Calculated properties

When La₃Se₄ (R3̄m) is calculated with r²SCAN+rVV10, the theoretical band gap is 0.0 eV. Measurements on La3Se4 (I-43d) find a band gap of 0 eV (a metal, no gap).

We ran HSE on CuInSbTe₄ (Imma) and found that its theoretical band gap is 0.0 eV.

When PbS₂Sn (Amm2) (-1% biaxial strain in the (001) plane) is calculated with evGW@r²SCAN, the theoretical band gap is 0.6 eV. Experiment gives unstrained PbS2Sn (Pnma) an optical gap of 1.05 eV.

When AsF₃O₄Sn₃ (R3) is calculated with HSE, the theoretical band gap is 4.3 eV.

We ran PBEsol+SOC on Ba₃MnO₆Sb₂ (P3̄m1) (at 3 GPa) and found that its theoretical band gap is 0.0 eV.

When CuCd2GaS4 (Pmn21) (on the lattice of CuCd2GaSe4) is calculated with HSE, the theoretical band gap is 1.5 eV.

We ran HSE on Cu₄LuYZr₆ (I4mm) and found that its theoretical band gap is 0.0 eV.

When Ba₂Bi₃Li₈Sb (Pm) is calculated with HSE, the theoretical band gap is 0.9 eV.

We ran GGA-PBEsol on Co4Pd4PtCu4 (I4/m) and found that its theoretical band gap is 0.0 eV.

We ran HSE on LaNi (Cmcm) (+1% biaxial strain in the (001) plane) and found that its theoretical band gap is 0.0 eV. Experimentally, unstrained LaNi (Cmcm) has a band gap of 0 eV (a metal, no gap).

We ran HSE on Nb₃O₆Zr (R3̄) and found that its theoretical band gap is 2.0 eV.

We ran EV93 on rock-salt BaS and found that its theoretical band gap is 2.8 eV. As measured, BaS (Fm-3m) has a band gap of 3.8 eV (rock salt).

We ran DFT-LDA on Cd₄Hg₃Se₃Te₄ (R3m) and found that its theoretical band gap is 0.0 eV.

We ran rev-vdW-DF2 on LiFeI4 (P2/m) (spins alternating (001) planes) (remark: doubtful: a label or description may not fit the structure that was computed) and found that its theoretical band gap is 0.0 eV.

When Ga₃SiV₂ (Fdd2) is calculated with r²SCAN-L, the theoretical band gap is 0.0 eV.

We ran GGA-PBEsol on ordered Sn₀.₂₅Ge₀.₇₅Te (Pmmm) (at 0.5 GPa) and found that its theoretical band gap is 0.0 eV.